First-principles data

Q: What does AM05 give for L10 NbIr (uniaxially strained by +2% along [001])?
A: The cell volume per atom is 15.6 A^3/atom.
As measured, unstrained NbIr (P4/mmm) has a volume of 15.68 Å³/atom (diffraction).